Relaxed structures from a DFT study of Pt on Zn's site in ZnTe (F-43m)

They can include metastable forms and reference structures, such as a clean host or a free molecule. Learned potentials proposed many of the starting structures, and made any amorphous part.

A periodic cell (PtTe27Zn26, charge +2), relaxed in r2SCAN+rVV10 with forces of up to 0.12 eV/Å left:
54
Lattice="9.1221 0 -9.1221 0 9.1221 -9.1221 9.1221 9.1221 0" pbc="T T T"
Te 16.759 16.838 -16.763
Te 13.697 13.694 -16.722
Te 10.725 10.487 -16.635
Zn 9.147 6.147 -15.205
Zn 9.13 12.142 -15.176
Te 13.686 10.689 -13.679
Te 10.646 13.697 -13.665
Te 16.727 13.693 -13.693
Te 13.683 16.71 -13.683
Te 10.653 7.585 -13.639
Te 7.612 10.637 -13.648
Zn 6.092 6.091 -12.149
Zn 9.127 9.12 -12.133
Zn 12.145 12.18 -12.139
Te 13.638 7.577 -10.656
Te 16.638 10.464 -10.731
Te 10.615 4.483 -10.614
Te 7.611 7.584 -10.632
Te 4.597 10.636 -10.632
Te 10.635 10.646 -10.635
Te 7.614 13.72 -10.631
Te 13.675 13.691 -10.635
Te 10.601 16.836 -10.607
Pt 9.123 0.154 -9.121
Zn 3.036 6.147 -9.093
Zn 9.121 6.069 -9.122
Zn 15.21 6.146 -9.143
Zn 6.112 9.121 -9.114
Zn 12.133 9.114 -9.132
Zn 3.064 12.138 -9.119
Zn 15.192 12.129 -9.113
Zn 9.12 12.181 -9.124
Te 7.629 4.484 -7.625
Te 4.604 7.586 -7.589
Te 10.632 7.581 -7.611
Te 7.608 10.649 -7.608
Te 13.646 10.63 -7.615
Te 10.627 13.716 -7.616
Zn 3.027 3.081 -6.096
Zn 6.099 6.017 -6.105
Zn 12.154 6.09 -6.091
Zn 9.115 9.118 -6.111
Zn 6.102 12.181 -6.099
Zn 6.051 0.085 -6.047
Zn 3.144 9.055 -5.975
Te 4.558 4.54 -4.563
Te 7.587 7.579 -4.609
Te 10.631 10.632 -4.597
Zn 3.073 0.083 -3.071
Zn 5.976 9.039 -3.147
Zn 9.126 12.133 -3.056
Zn 6.097 3.084 -3.026
Zn 3.016 6.018 -3.019
Zn 9.103 6.147 -3.038

A periodic cell (PtTe27Zn26, charge +4), relaxed in r2SCAN+rVV10:
54
Lattice="9.1221 0 -9.1221 0 9.1221 -9.1221 9.1221 9.1221 0" pbc="T T T"
Te 10.513 10.573 -16.688
Te 13.677 13.662 -16.747
Te 16.811 16.754 -16.669
Zn 12.152 9.103 -15.15
Te 13.679 10.658 -13.691
Te 10.663 13.645 -13.702
Te 16.695 13.657 -13.694
Te 13.677 16.674 -13.696
Te 10.637 7.595 -13.619
Te 7.575 10.634 -13.616
Zn 6.086 6.073 -12.151
Zn 9.102 9.126 -12.115
Zn 12.144 12.156 -12.14
Te 16.825 10.568 -10.678
Te 10.542 16.718 -10.743
Te 10.625 4.556 -10.641
Te 7.572 7.578 -10.631
Te 13.719 7.61 -10.645
Te 4.517 10.616 -10.631
Te 10.641 10.62 -10.634
Te 7.605 13.669 -10.646
Te 13.678 13.656 -10.641
Zn 6.113 3.026 -9.102
Zn 12.111 3.029 -9.142
Zn 9.108 6.096 -9.128
Zn 6.065 9.126 -9.13
Zn 12.158 9.123 -9.125
Zn 9.111 12.158 -9.129
Zn 12.128 15.215 -9.117
Pt 9.136 18.181 -9.143
Te 7.596 4.556 -7.614
Te 4.504 7.611 -7.62
Te 10.649 7.576 -7.633
Te 7.584 10.623 -7.631
Te 13.7 10.615 -7.628
Te 10.621 13.668 -7.622
Zn 3.072 3.066 -6.125
Zn 6.024 6.083 -6.115
Zn 12.14 6.074 -6.11
Zn 9.12 9.127 -6.14
Zn 6.078 12.161 -6.114
Zn 6.059 0.06 -6.025
Zn 9.015 3.074 -6.011
Zn 0.084 6.048 -6.008
Te 4.547 4.555 -4.57
Te 7.588 7.594 -4.643
Te 10.644 10.633 -4.64
Zn 0.085 3.072 -3.117
Zn 9.022 6.032 -3.147
Zn 6.081 9.105 -3.095
Zn 12.173 9.177 -3.117
Zn 6.024 3.07 -3.004
Zn 3.075 6.079 -3.012
Zn 6.105 6.102 -0.016

A periodic cell (PtTe27Zn26), relaxed in r2SCAN+rVV10 with forces of up to 0.17 eV/Å left:
54
Lattice="9.1221 0 -9.1221 0 9.1221 -9.1221 9.1221 9.1221 0" pbc="T T T"
Te 16.849 16.658 -16.814
Te 10.617 10.624 -16.716
Te 13.678 13.703 -16.725
Zn 15.292 18.233 -15.283
Zn 12.131 9.156 -15.212
Zn 15.18 12.165 -15.209
Te 10.654 7.576 -13.69
Te 7.624 10.621 -13.708
Te 13.667 10.64 -13.698
Te 10.653 13.701 -13.688
Te 16.686 13.708 -13.704
Te 13.672 16.779 -13.691
Zn 6.06 6.119 -12.175
Zn 9.134 9.107 -12.173
Zn 15.205 9.158 -12.181
Zn 6.05 12.1 -12.176
Zn 12.163 12.165 -12.178
Zn 18.2 12.211 -12.176
Te 13.711 7.588 -10.654
Te 10.652 10.624 -10.655
Te 16.719 10.632 -10.684
Te 7.577 13.609 -10.663
Te 13.661 13.707 -10.664
Te 10.632 4.553 -10.647
Te 7.593 7.604 -10.644
Te 4.51 10.611 -10.62
Te 10.493 16.656 -10.575
Zn 15.214 12.191 -9.173
Pt 9.102 0.061 -9.142
Zn 12.131 3.059 -9.09
Zn 9.118 6.087 -9.126
Zn 6.054 9.106 -9.111
Zn 12.181 9.109 -9.139
Zn 9.118 12.134 -9.124
Zn 6.112 15.188 -9.143
Zn 12.111 15.195 -9.115
Te 7.594 4.554 -7.615
Te 4.517 7.585 -7.605
Te 10.637 7.606 -7.612
Te 7.578 10.623 -7.6
Te 13.722 10.617 -7.636
Te 10.655 13.61 -7.59
Zn 9.144 3.074 -6.091
Zn 6.056 6.077 -6.098
Zn 12.169 6.112 -6.081
Zn 9.102 9.11 -6.078
Zn 12.188 12.106 -6.072
Zn 9.154 15.172 -6.086
Te 4.558 4.524 -4.564
Te 7.573 7.58 -4.569
Te 10.605 10.629 -4.547
Zn 9.071 6.042 -3.056
Zn 3.055 6.078 -3.035
Zn 12.057 9.112 -2.972

A periodic cell (PtTe27Zn26, atomic moments summing to 1.4 μB), relaxed in r2SCAN+rVV10 with forces of up to 0.16 eV/Å left:
54
Lattice="9.1221 0 -9.1221 0 9.1221 -9.1221 9.1221 9.1221 0" pbc="T T T"
Te 16.762 16.781 -16.769
Te 13.697 13.697 -16.724
Te 10.744 10.599 -16.615
Zn 9.12 6.125 -15.22
Zn 9.15 12.147 -15.183
Te 10.65 7.579 -13.661
Te 7.604 10.637 -13.674
Te 13.685 10.671 -13.68
Te 10.644 13.698 -13.668
Te 16.723 13.694 -13.692
Te 13.683 16.727 -13.683
Zn 6.083 6.089 -12.159
Zn 9.128 9.123 -12.157
Zn 12.156 12.178 -12.153
Te 13.656 7.575 -10.652
Te 16.632 10.573 -10.74
Te 10.622 4.498 -10.624
Te 7.608 7.593 -10.637
Te 4.567 10.637 -10.638
Te 10.639 10.642 -10.639
Te 7.602 13.688 -10.642
Te 13.673 13.693 -10.64
Te 10.595 16.78 -10.606
Pt 9.132 0.205 -9.113
Zn 3.019 6.123 -9.121
Zn 9.124 6.066 -9.12
Zn 15.222 6.122 -9.122
Zn 6.086 9.122 -9.117
Zn 12.16 9.122 -9.125
Zn 3.055 12.145 -9.092
Zn 15.2 12.137 -9.148
Zn 9.122 12.176 -9.121
Te 7.62 4.499 -7.62
Te 4.58 7.579 -7.594
Te 10.637 7.592 -7.607
Te 7.604 10.641 -7.604
Te 13.675 10.639 -7.606
Te 10.639 13.69 -7.602
Zn 6.092 0.024 -6.089
Zn 3.038 3.053 -6.084
Zn 6.101 6.035 -6.105
Zn 12.163 6.088 -6.081
Zn 9.117 9.121 -6.085
Zn 6.09 12.178 -6.087
Zn 3.11 9.085 -6.01
Te 4.561 4.548 -4.561
Te 7.591 7.575 -4.588
Te 10.637 10.637 -4.571
Zn 6.014 9.077 -3.108
Zn 3.031 0.023 -3.03
Zn 6.085 3.051 -3.034
Zn 3.018 6.034 -3.02
Zn 9.123 6.121 -3.024
Zn 9.096 12.139 -3.049

A periodic cell (PtTe27Zn26, charge -2), relaxed in r2SCAN+rVV10 with forces of up to 0.15 eV/Å left:
54
Lattice="9.1221 0 -9.1221 0 9.1221 -9.1221 9.1221 9.1221 0" pbc="T T T"
Zn 12.121 12.122 -18.165
Zn 15.229 15.229 -18.171
Te 10.613 10.608 -16.726
Te 13.671 13.669 -16.722
Te 16.726 16.728 -16.724
Zn 12.131 9.185 -15.224
Zn 9.18 12.13 -15.221
Zn 15.182 12.178 -15.181
Zn 12.168 15.186 -15.193
Zn 18.175 15.229 -15.225
Zn 15.219 18.183 -15.218
Te 10.631 7.589 -13.696
Te 7.588 10.631 -13.691
Te 13.679 10.627 -13.679
Te 10.639 13.674 -13.682
Te 16.72 13.67 -13.672
Te 13.675 16.699 -13.673
Zn 9.119 9.123 -12.175
Zn 12.176 12.173 -12.175
Zn 15.198 15.191 -12.164
Zn 12.141 6.096 -12.139
Zn 15.225 9.183 -12.127
Zn 18.169 12.122 -12.12
Zn 6.082 12.156 -12.142
Zn 9.185 15.227 -12.128
Zn 12.127 18.172 -12.125
Te 10.634 4.527 -10.636
Te 7.597 7.594 -10.634
Te 13.696 7.587 -10.631
Te 4.534 10.629 -10.638
Te 10.64 10.638 -10.639
Te 16.728 10.606 -10.615
Te 7.594 13.69 -10.636
Te 13.681 13.677 -10.642
Te 10.607 16.733 -10.611
Zn 15.223 12.132 -9.181
Zn 12.13 15.228 -9.184
Pt 9.106 0.011 -9.097
Zn 9.116 6.055 -9.113
Zn 6.054 9.124 -9.109
Zn 12.177 9.12 -9.115
Zn 9.116 12.184 -9.113
Te 7.592 4.527 -7.594
Te 4.533 7.586 -7.598
Te 10.636 7.591 -7.595
Te 7.595 10.637 -7.592
Te 13.69 10.633 -7.591
Te 10.637 13.691 -7.594
Zn 6.091 6.096 -6.088
Zn 12.148 12.158 -6.077
Zn 9.115 9.122 -6.05
Te 4.556 4.559 -4.554
Te 7.597 7.587 -4.533
Te 10.64 10.63 -4.535

A periodic cell (PtTe27Zn26, charge -1, atomic moments summing to 0.7 μB), relaxed in r2SCAN+rVV10 with forces of up to 0.14 eV/Å left:
54
Lattice="9.1221 0 -9.1221 0 9.1221 -9.1221 9.1221 9.1221 0" pbc="T T T"
Zn 12.132 12.16 -18.195
Te 16.785 16.678 -16.786
Te 10.65 10.641 -16.69
Te 13.679 13.683 -16.721
Zn 15.259 18.201 -15.266
Zn 12.138 9.15 -15.206
Zn 9.148 12.169 -15.217
Zn 15.181 12.162 -15.195
Zn 12.163 15.207 -15.198
Te 10.634 7.574 -13.694
Te 7.599 10.623 -13.706
Te 13.67 10.628 -13.687
Te 10.64 13.683 -13.682
Te 16.697 13.689 -13.693
Te 13.67 16.745 -13.688
Zn 12.151 6.076 -12.155
Zn 9.12 9.114 -12.18
Zn 15.201 9.143 -12.165
Zn 6.059 12.123 -12.168
Zn 12.163 12.162 -12.176
Zn 18.189 12.168 -12.16
Zn 9.123 15.191 -12.15
Zn 15.181 15.213 -12.171
Zn 12.083 18.199 -12.105
Te 10.639 10.626 -10.65
Te 16.683 10.643 -10.687
Te 7.582 13.641 -10.658
Te 13.662 13.688 -10.653
Te 10.628 4.537 -10.645
Te 7.591 7.596 -10.645
Te 13.691 7.576 -10.646
Te 4.517 10.62 -10.635
Te 10.551 16.683 -10.584
Zn 15.206 12.162 -9.176
Pt 9.104 0.087 -9.126
Zn 9.113 6.071 -9.125
Zn 6.048 9.112 -9.119
Zn 12.173 9.112 -9.131
Zn 9.112 12.153 -9.123
Zn 6.101 15.192 -9.108
Zn 12.122 15.201 -9.138
Te 7.588 4.54 -7.613
Te 4.529 7.581 -7.601
Te 10.634 7.594 -7.605
Te 7.58 10.624 -7.601
Te 13.7 10.62 -7.618
Te 10.643 13.64 -7.595
Zn 6.069 6.073 -6.095
Zn 9.104 9.113 -6.07
Zn 12.164 12.121 -6.079
Zn 9.103 15.188 -6.101
Te 4.547 4.534 -4.564
Te 7.584 7.573 -4.559
Te 10.619 10.622 -4.545

A periodic cell (PtTe27Zn26, charge +1, atomic moments summing to 0.7 μB), relaxed in r2SCAN+rVV10 with forces of up to 0.13 eV/Å left:
54
Lattice="9.1221 0 -9.1221 0 9.1221 -9.1221 9.1221 9.1221 0" pbc="T T T"
Zn 12.17 12.161 -18.21
Te 16.784 16.76 -16.785
Te 10.695 10.565 -16.652
Te 13.691 13.701 -16.707
Zn 9.136 6.114 -15.206
Zn 9.142 12.164 -15.18
Zn 15.204 12.171 -15.202
Te 10.651 7.578 -13.656
Te 7.621 10.63 -13.668
Te 13.68 10.663 -13.673
Te 10.65 13.7 -13.663
Te 16.709 13.7 -13.687
Te 13.679 16.745 -13.677
Zn 6.077 6.105 -12.151
Zn 6.084 12.165 -12.153
Zn 18.218 12.156 -12.168
Zn 9.132 9.112 -12.142
Zn 12.155 12.173 -12.148
Te 13.659 7.574 -10.65
Te 16.666 10.541 -10.701
Te 10.622 4.502 -10.622
Te 7.606 7.589 -10.627
Te 4.565 10.633 -10.614
Te 10.639 10.64 -10.637
Te 7.6 13.68 -10.638
Te 13.67 13.698 -10.639
Te 10.567 16.765 -10.581
Pt 9.124 0.128 -9.109
Zn 3.022 6.121 -9.096
Zn 9.119 6.062 -9.118
Zn 15.213 6.111 -9.132
Zn 6.092 9.116 -9.104
Zn 12.146 9.108 -9.131
Zn 9.12 12.171 -9.117
Zn 15.197 12.15 -9.135
Te 7.613 4.505 -7.612
Te 4.575 7.585 -7.585
Te 10.629 7.586 -7.606
Te 7.599 10.643 -7.597
Te 13.67 10.625 -7.62
Te 10.638 13.68 -7.598
Zn 6.1 0.052 -6.093
Zn 3.038 3.044 -6.082
Zn 6.088 6.04 -6.092
Zn 12.158 6.103 -6.075
Zn 9.107 9.112 -6.091
Zn 3.089 9.094 -6.015
Te 4.558 4.53 -4.558
Te 7.585 7.576 -4.58
Te 10.618 10.632 -4.569
Zn 6.021 9.082 -3.094
Zn 3.02 0.057 -3.017
Zn 3.025 6.034 -3.023
Zn 9.104 6.112 -3.029

A periodic cell (PtTe27Zn26, charge +1, atomic moments summing to 2.1 μB), relaxed in r2SCAN+rVV10 with forces of up to 0.14 eV/Å left:
54
Lattice="9.1221 0 -9.1221 0 9.1221 -9.1221 9.1221 9.1221 0" pbc="T T T"
Te 10.618 10.628 -16.746
Te 13.677 13.673 -16.717
Te 16.696 16.706 -16.693
Te 10.64 7.603 -13.68
Te 7.604 10.639 -13.674
Te 13.682 10.646 -13.683
Te 10.649 13.673 -13.688
Te 16.715 13.675 -13.679
Te 13.683 16.707 -13.683
Zn 6.091 6.091 -12.151
Zn 9.126 9.128 -12.151
Zn 12.159 12.162 -12.158
Te 10.671 16.707 -10.669
Te 10.642 4.567 -10.641
Te 7.603 7.601 -10.641
Te 13.68 7.602 -10.64
Te 4.569 10.639 -10.639
Te 10.641 10.643 -10.64
Te 16.741 10.637 -10.625
Te 7.603 13.677 -10.64
Te 13.686 13.674 -10.649
Zn 6.075 3.058 -9.089
Zn 3.061 6.073 -9.093
Zn 9.123 6.095 -9.12
Zn 6.091 9.127 -9.118
Zn 12.155 9.128 -9.122
Zn 9.123 12.164 -9.12
Pt 9.117 18.179 -9.126
Te 7.602 4.567 -7.601
Te 4.564 7.602 -7.603
Te 10.642 7.601 -7.603
Te 7.603 10.643 -7.603
Te 13.676 10.639 -7.604
Te 10.642 13.676 -7.602
Zn 6.059 0.046 -6.053
Zn 3.046 3.058 -6.076
Zn 9.094 3.057 -6.073
Zn 0.028 6.072 -6.06
Zn 6.077 6.091 -6.073
Zn 12.155 6.09 -6.089
Zn 3.046 9.117 -6.075
Zn 9.121 9.128 -6.09
Zn 6.085 12.162 -6.084
Te 4.561 4.565 -4.561
Te 7.604 7.603 -4.562
Te 10.639 10.639 -4.568
Zn 3.067 0.046 -3.063
Zn 9.1 6.072 -3.058
Zn 0.032 3.06 -3.048
Zn 6.079 3.06 -3.041
Zn 3.048 6.091 -3.045
Zn 6.077 9.116 -3.045
Zn 3.046 3.055 -0.027
Zn 6.064 6.073 -0.023

A periodic cell (PtTe27Zn26, charge +3, atomic moments summing to 0.7 μB), relaxed in r2SCAN+rVV10:
54
Lattice="9.1221 0 -9.1221 0 9.1221 -9.1221 9.1221 9.1221 0" pbc="T T T"
Te 10.606 10.545 -16.708
Te 13.679 13.669 -16.735
Te 16.725 16.769 -16.689
Te 13.673 10.664 -13.691
Te 10.647 13.665 -13.687
Te 16.703 13.665 -13.695
Te 13.672 16.678 -13.693
Te 10.641 7.589 -13.639
Te 7.593 10.631 -13.639
Zn 6.089 6.081 -12.15
Zn 9.114 9.121 -12.121
Zn 12.142 12.163 -12.146
Te 16.733 10.539 -10.678
Te 10.617 16.76 -10.707
Te 10.62 4.529 -10.637
Te 7.589 7.579 -10.637
Te 13.677 7.596 -10.645
Te 4.555 10.622 -10.637
Te 10.636 10.637 -10.639
Te 7.603 13.683 -10.641
Te 13.674 13.669 -10.645
Zn 6.078 3.029 -9.092
Zn 3.029 6.105 -9.094
Zn 9.113 6.087 -9.128
Zn 6.087 9.119 -9.129
Zn 12.135 9.114 -9.134
Zn 9.109 12.159 -9.132
Pt 9.113 18.201 -9.138
Te 7.606 4.528 -7.621
Te 4.554 7.596 -7.612
Te 10.636 7.576 -7.622
Te 7.589 10.633 -7.625
Te 13.664 10.616 -7.625
Te 10.615 13.685 -7.625
Zn 3.049 3.074 -6.113
Zn 6.054 6.054 -6.106
Zn 12.14 6.076 -6.109
Zn 9.109 9.117 -6.136
Zn 6.086 12.16 -6.113
Zn 6.031 0.082 -6.019
Zn 9.059 3.049 -6.041
Zn 0.056 6.086 -6.041
Zn 3.071 9.076 -6.027
Te 4.55 4.542 -4.568
Te 7.584 7.584 -4.625
Te 10.631 10.629 -4.628
Zn 3.076 0.084 -3.117
Zn 0.054 3.047 -3.09
Zn 9.051 6.078 -3.099
Zn 6.031 9.07 -3.115
Zn 6.057 3.07 -3.022
Zn 3.054 6.058 -3.024
Zn 3.031 3.032 -0.033
Zn 6.079 6.103 -0.033

A periodic cell (PtTe64Zn63, charge +2), relaxed in r2SCAN+rVV10:
128
Lattice="-12.1628 0 12.1628 0 12.1628 12.1628 -12.1628 12.1628 0" pbc="T T T"
Zn -6.089 6.093 0.005
Zn -6.101 3.068 3.042
Zn -3.027 6.046 3.023
Zn -9.13 6.104 3.034
Zn -12.142 9.191 3.03
Zn -3.066 0.072 3.067
Zn -6.053 9.086 3.05
Zn -12.154 15.171 3.053
Zn -9.004 12.11 3.163
Te -4.56 4.553 4.558
Te -7.6 7.591 4.563
Te -10.623 10.631 4.601
Te -13.673 13.682 4.589
Zn -3.055 9.084 6.048
Zn -6.082 0.037 6.081
Zn -9.121 3.068 6.061
Zn -3.047 3.07 6.1
Zn -12.16 6.093 6.075
Zn -6.086 6.075 6.079
Zn -0.009 6.096 6.088
Zn -15.195 9.136 6.092
Zn -9.113 9.085 6.113
Zn -6.083 12.13 6.081
Zn -12.152 12.16 6.111
Zn -9.119 15.211 6.106
Te -7.606 4.553 7.604
Te -10.65 7.577 7.624
Te -4.566 7.59 7.598
Te -13.68 10.639 7.612
Te -7.609 10.63 7.609
Te -16.718 13.684 7.609
Te -10.64 13.689 7.611
Te -13.679 16.735 7.613
Zn -3.161 12.11 9.001
Zn -9.099 0.071 9.096
Zn -6.066 3.069 9.118
Zn -9.141 6.045 9.136
Zn -15.201 6.089 9.125
Zn -3.037 6.105 9.126
Zn -18.235 9.136 9.131
Zn -12.161 9.121 9.133
Zn -6.114 9.084 9.11
Zn -15.195 12.168 9.132
Zn -9.126 12.163 9.126
Zn -12.163 15.211 9.13
Zn -6.102 15.208 9.12
Zn -9.137 18.27 9.138
Te -13.679 7.59 10.647
Te -7.626 7.576 10.648
Te -16.715 10.639 10.647
Te -10.644 10.642 10.644
Te -4.601 10.632 10.62
Te -13.681 13.688 10.644
Te -7.61 13.689 10.64
Te -16.714 16.734 10.647
Te -10.645 16.736 10.645
Te -10.666 4.494 10.664
Te -19.74 13.681 10.653
Te -13.674 19.802 10.65
Zn -3.027 9.195 12.137
Zn -6.113 12.159 12.149
Pt -12.166 0.172 12.161
Zn -12.166 6.071 12.162
Zn -6.076 6.094 12.154
Zn -15.193 9.122 12.165
Zn -9.136 9.121 12.159
Zn -21.3 9.193 12.186
Zn -18.217 12.161 12.175
Zn -12.164 12.169 12.163
Zn -21.281 15.167 12.171
Zn -15.197 15.211 12.163
Zn -9.131 15.21 12.161
Zn -3.05 15.167 12.156
Zn -12.165 18.262 12.162
Te -13.641 22.927 13.648
Te -13.662 4.494 13.662
Te -16.702 7.577 13.676
Te -10.648 7.589 13.678
Te -19.728 10.633 13.704
Te -13.682 10.642 13.682
Te -7.614 10.638 13.679
Te -16.716 13.689 13.686
Te -10.644 13.688 13.682
Te -4.588 13.678 13.673
Te -19.768 16.71 13.694
Te -13.681 16.736 13.681
Te -7.614 16.734 13.677
Te -16.702 19.803 13.674
Te -10.653 19.802 13.674
Te -22.716 13.537 13.779
Zn -9.126 6.093 15.199
Zn -12.167 9.121 15.191
Zn -6.093 9.138 15.193
Zn -15.201 12.163 15.199
Zn -9.132 12.168 15.194
Zn -18.222 15.21 15.207
Zn -12.165 15.211 15.195
Zn -15.189 18.27 15.189
Te -13.679 7.577 16.7
Te -16.718 10.63 16.717
Te -10.648 10.638 16.712
Te -13.686 13.689 16.715
Te -7.608 13.683 16.717
Te -22.794 16.713 16.724
Te -10.649 16.735 16.712
Te -16.714 16.754 16.715
Te -19.766 19.771 16.722
Te -13.676 19.801 16.703
Te -16.719 22.807 16.719
Te -19.719 13.708 16.771
Zn -9.132 9.137 18.233
Zn -12.177 12.16 18.213
Zn -15.207 15.209 18.223
Zn -18.244 18.26 18.245
Te -13.706 10.631 19.724
Te -16.771 13.706 19.718
Te -10.653 13.679 19.737
Te -13.694 16.712 19.765
Te -19.773 16.754 19.776
Te -22.813 19.802 19.787
Te -16.721 19.771 19.767
Te -19.77 22.807 19.77
Zn -12.188 9.194 21.294
Zn -12.171 15.171 21.271
Te -13.775 13.547 22.71
Te -16.721 16.71 22.796
Te -19.787 19.802 22.814
Te -22.845 22.928 22.844

A periodic cell (PtTe64Zn63, atomic moments summing to 1.4 μB), relaxed in r2SCAN+rVV10:
128
Lattice="-12.1628 0 12.1628 0 12.1628 12.1628 -12.1628 12.1628 0" pbc="T T T"
Zn -3.025 0.008 3.025
Zn -3.022 6.044 3.019
Zn -9.126 6.086 3.038
Zn -6.066 9.099 3.038
Zn -12.163 9.161 3.02
Zn -12.135 15.172 3.043
Zn -9.044 12.131 3.121
Te -4.559 4.553 4.558
Te -7.6 7.593 4.563
Te -10.632 10.628 4.58
Te -13.677 13.676 4.567
Zn -6.082 0.01 6.081
Zn -3.038 3.042 6.08
Zn -6.084 6.071 6.08
Zn -15.202 9.126 6.083
Zn -9.124 9.099 6.098
Zn -3.042 9.097 6.061
Zn -6.081 12.145 6.082
Zn -12.155 12.159 6.087
Zn -9.119 15.209 6.09
Te -7.605 4.553 7.605
Te -10.646 7.58 7.617
Te -4.564 7.593 7.599
Te -13.681 10.639 7.605
Te -7.605 10.633 7.605
Te -16.721 13.681 7.606
Te -10.641 13.684 7.605
Te -13.681 16.724 7.603
Zn -3.118 12.13 9.045
Zn -9.139 0.008 9.137
Zn -6.084 3.041 9.126
Zn -9.144 6.044 9.142
Zn -15.204 6.085 9.122
Zn -3.039 6.087 9.124
Zn -18.243 9.126 9.124
Zn -12.164 9.118 9.126
Zn -6.101 9.097 9.122
Zn -15.201 12.16 9.125
Zn -9.122 12.164 9.123
Zn -12.16 15.206 9.124
Zn -6.088 15.208 9.12
Te -13.679 7.593 10.647
Te -7.618 7.579 10.646
Te -16.721 10.639 10.646
Te -10.642 10.64 10.643
Te -4.58 10.626 10.63
Te -19.76 13.675 10.649
Te -13.682 13.682 10.644
Te -7.603 13.683 10.642
Te -16.723 16.724 10.646
Te -10.643 16.728 10.644
Te -13.683 19.773 10.642
Te -10.658 4.505 10.66
Zn -3.043 15.171 12.133
Pt -12.166 0.201 12.16
Zn -12.164 6.059 12.163
Zn -15.201 9.117 12.162
Zn -9.126 9.118 12.164
Zn -21.31 9.162 12.164
Zn -3.015 9.165 12.161
Zn -18.241 12.159 12.171
Zn -12.163 12.162 12.163
Zn -6.086 12.158 12.153
Zn -21.285 15.17 12.193
Zn -15.202 15.206 12.166
Zn -9.124 15.206 12.16
Zn -18.235 18.253 12.168
Zn -12.163 18.258 12.163
Te -13.627 22.869 13.635
Te -13.668 4.505 13.668
Te -16.709 7.58 13.68
Te -10.647 7.593 13.679
Te -19.748 10.628 13.695
Te -13.683 10.64 13.683
Te -7.604 10.638 13.681
Te -16.722 13.683 13.685
Te -10.643 13.682 13.683
Te -4.565 13.674 13.677
Te -19.761 16.724 13.689
Te -13.683 16.728 13.683
Te -7.602 16.724 13.681
Te -16.708 19.786 13.68
Te -10.643 19.773 13.684
Te -22.715 13.616 13.777
Zn -9.122 6.087 15.204
Zn -12.162 9.118 15.2
Zn -6.083 9.127 15.202
Zn -15.204 12.163 15.204
Zn -9.125 12.16 15.201
Zn -18.236 15.208 15.207
Zn -12.166 15.206 15.202
Zn -6.08 15.203 15.198
Zn -15.201 18.255 15.2
Te -13.68 7.579 16.708
Te -16.721 10.633 16.72
Te -10.645 10.638 16.721
Te -13.684 13.683 16.723
Te -7.604 13.681 16.721
Te -22.799 16.725 16.728
Te -16.721 16.735 16.722
Te -10.645 16.724 16.723
Te -19.764 19.767 16.725
Te -13.681 19.784 16.71
Te -16.718 22.807 16.719
Te -19.73 13.696 16.759
Zn -9.124 9.127 18.242
Zn -12.173 12.158 18.24
Zn -15.206 15.208 18.237
Zn -9.127 15.204 18.244
Zn -18.244 18.251 18.245
Zn -12.17 18.253 18.235
Zn -24.321 18.253 18.254
Te -13.696 10.625 19.745
Te -16.756 13.695 19.732
Te -10.648 13.675 19.76
Te -19.767 16.735 19.768
Te -13.688 16.726 19.76
Te -22.808 19.785 19.78
Te -16.723 19.767 19.766
Te -19.77 22.807 19.771
Zn -12.164 9.164 21.308
Zn -12.191 15.174 21.279
Zn -21.288 18.255 21.289
Te -13.774 13.627 22.708
Te -16.728 16.725 22.801
Te -19.779 19.785 22.809
Te -22.856 22.869 22.859
Zn -18.254 18.252 24.32
